Computed values

[HSE06] Cu₂InGaTe₂Se₂ (Fmm2): atomic volume = 26 A^3/atom
[PBEsol] Hf₂CoCu (Fm3̄m): atomic volume = 16 A^3/atom
[HSE06] ordered Ti₀.₇₅Zr₀.₂₅ (P6̄m2): atomic volume = 19 A^3/atom
[PBEsol] In7AlAs8 (R3m): atomic volume = 27 A^3/atom
[r2SCAN+D3(BJ)] 2H-vanadium ditelluride: atomic volume = 26 A^3/atom; vs lab value: VTe2 (C2/m): volume 24.47 Å³/atom (diffraction)
[r2SCAN] YPd₂Ge₂ (I4/mmm), uniaxial strain ∥ [100]: +1%: atomic volume = 18 A^3/atom
[HSE06] Al6MoWCo4 (I4/mmm) (remark: doubtful): atomic volume = 13 A^3/atom
[PBEsol] InGa5PSb5 (Pmm2): atomic volume = 28 A^3/atom
[LDA] lead metasilicate (PbSiO₃) (Pm3̄m): atomic volume = 10 A^3/atom; vs lab value: PbSiO3 (P2/c): volume 14.79 Å³/atom (diffraction)
[LDA] Ga2PSb (R3m), -1.2% biaxial strain in the (0001) plane: atomic volume = 23 A^3/atom
[r2SCAN+D3(BJ)] ZrMo₃S₄Se₂Te₂ (P1): atomic volume = 21 A^3/atom
[HSE06+D3(BJ)] rhombohedral antimony telluride (R3̄m): atomic volume = 30 A^3/atom; vs lab value: volume 31.97 Å³/atom (302 K, diffraction)
[PET-OMat-S (machine-learned potential)] LuAlSi (Cmcm): atomic volume = 19 A^3/atom
[HSE06+D3(BJ)] AsH (Ama2): atomic volume = 15 A^3/atom
[HSE06] Ca₃Ti₂O₇ (I4/mmm): atomic volume = 12 A^3/atom
[r2SCAN] Mg3V2O8 (Cmce), +1% biaxial strain in the (100) plane: atomic volume = 11 A^3/atom